{"compound": "Au2BaO4", "space_group": "#88", "method": "PW91", "computed E_g^dir [eV]": 1.376}
{"compound": "h-boron nitride", "system": "biaxially strained by -2.4% in the (0001) plane", "method": "DFT (LDA)", "computed E_g^dir [eV]": 3.582, "measured": "BN (hexagonal (layered), P63/mmc): smallest direct gap = 6.42 eV (film, 300 K, photocurrent excitation spectroscopy)"}
{"compound": "ordered In0.25Al0.75P", "space_group": "#156", "method": "DFT-PBEsol", "computed E_g^dir [eV]": 1.607}
{"compound": "molybdenum ditelluride", "system": "two-dimensional (2D) nanosheet, strained -2.4% along both in-plane axes", "method": "DFT (LDA)", "computed E_g^dir [eV]": 1.469}
{"compound": "Sn3GeO4", "space_group": "Cm", "method": "r2SCAN0", "computed E_g^dir [eV]": 3.502}
{"compound": "Al2GaN3", "space_group": "#6", "method": "DFT-PBEsol", "computed E_g^dir [eV]": 3.120, "measured": "Al2GaN3 (alloy, P63mc): band gap = 4.87 eV (film, optical transmittance and reflectance)"}
{"compound": "ε-iron monosilicide", "space_group": "#198", "method": "LDA (VWN)", "remark": "doubtful: the gap is so narrow that the bands may be crossed or inverted", "computed E_g^dir [eV]": 0.141, "measured": "smallest direct gap = 0.07 eV (cubic FeSi (B20), single crystal, 7 K, spectroscopic ellipsometry)"}
{"compound": "zinc telluride", "space_group": "#216", "system": "biaxially strained by +1.5% in the (001) plane", "method": "DFT-HSE06", "computed E_g^dir [eV]": 1.828, "measured": "unstrained ZnTe (F-43m): band gap = 2.26 eV (298 K)"}
{"compound": "Al3Ga2N6Y", "space_group": "#156", "method": "HSE06@PBE", "computed E_g^dir [eV]": 3.354}
{"compound": "ZrTiS4", "space_group": "P21212", "method": "DFT-PBE", "computed E_g^dir [eV]": 0.609}
{"compound": "CdO3Sn2", "space_group": "#12", "system": "uniaxial strain ε = -2.4% along [010]", "method": "DFT-r2SCAN", "computed E_g^dir [eV]": 1.981}
{"compound": "CaO5Ti2", "space_group": "#59", "system": "under 5 GPa pressure", "method": "DFT-HSE06", "computed E_g^dir [eV]": 4.715}
{"compound": "Al2As3Ga", "space_group": "#156", "method": "GW (G0W0@PBE)", "computed E_g^dir [eV]": 1.913}
{"compound": "BaHfO9Si3", "space_group": "#188", "system": "biaxially strained by +0.8% in the (0001) plane", "method": "DFT-r2SCAN", "computed E_g^dir [eV]": 5.400}
{"compound": "MgZnO2", "space_group": "Pmc21", "system": "+1.5% shear strain between [001] and [100]", "method": "HSE06@PBE", "computed E_g^dir [eV]": 3.860, "measured": "MgZnO2 (alloy, P63mc): band gap = 4.5 eV (film)"}
{"compound": "ordered Hf0.25Ti0.75O2", "space_group": "#65", "system": "uniaxial strain ε = +0.75% along [010]", "method": "GFN1-xTB (tight binding)", "computed E_g^dir [eV]": 1.479}
{"compound": "barium titanium oxide", "space_group": "#99", "system": "cell parameters taken from PbTiO3", "method": "PBE0", "computed E_g^dir [eV]": 4.963, "measured": "unstrained BaTiO3 (tetragonal, P4mm): smallest direct gap = 3.05 eV (single crystal, 298 K, from k^2 extrapolation, optical absorption edge)"}
{"compound": "yttrium tantalate", "space_group": "#115", "method": "HSE06@PBE", "computed E_g^dir [eV]": 4.689, "measured": "YTaO4 (C2/c): optical gap = 5.0 eV (single crystal, absorption edge from Tauc plots of polarized transmittance)"}
{"compound": "Al4SSeTe2", "space_group": "#156", "system": "+1.6% (0001) biaxial strain, out-of-plane dimension fixed", "method": "DFT-PBEsol", "computed E_g^dir [eV]": 0.870}
{"compound": "Nb2O5", "space_group": "Cmmm", "method": "DFT-HSE06", "computed E_g^dir [eV]": 3.335, "measured": "Nb2O5 (orthorhombic, Pbam): band gap = 3.5 eV"}
{"compound": "ordered MgS0.75Te0.25", "space_group": "#6", "method": "DFT-PBEsol", "computed E_g^dir [eV]": 2.035}
{"compound": "ClO4Tl", "space_group": "#216", "system": "biaxially strained by +0.75% in the (110) plane", "method": "DFT-r2SCAN", "computed E_g^dir [eV]": 5.062}
{"compound": "Al2AsGa4P5", "space_group": "#8", "system": "biaxially strained by +2% in the (001) plane", "method": "GW (G0W0@PBE)", "computed E_g^dir [eV]": 1.908}
{"compound": "Ge2Si3Sn", "space_group": "#44", "system": "biaxially strained by +2.4% in the (001) plane", "method": "B3PW91", "computed E_g^dir [eV]": 0.987}
{"compound": "CdNa2O6Se2", "space_group": "#166", "method": "DFT-PBE", "computed E_g^dir [eV]": 3.766}
{"compound": "magnesium selenate", "space_group": "#63", "method": "HSE06@PBE", "computed E_g^dir [eV]": 4.989}
{"compound": "ordered Ge0.75Si0.25", "space_group": "#156", "method": "PBE0", "computed E_g^dir [eV]": 1.242}
{"compound": "MgCdGa2Al2O8", "space_group": "Imm2", "system": "+2% uniaxial strain along [100], other dimensions held", "method": "DFT (LDA)", "computed E_g^dir [eV]": 2.642}
{"compound": "BiGe2SbS5", "system": "sheet", "method": "HSE06@PBE", "computed E_g^dir [eV]": 1.121}
{"compound": "WSeTe", "system": "sheet", "method": "HSEsol", "computed E_g^dir [eV]": 1.744}
{"compound": "Ba2CaO6Te", "space_group": "#225", "system": "under 12 GPa pressure", "method": "DFT-PBEsol", "computed E_g^dir [eV]": 4.008}
{"compound": "Ga2SeS", "system": "sheet", "method": "r2SCAN+D3(BJ)", "computed E_g^dir [eV]": 2.566}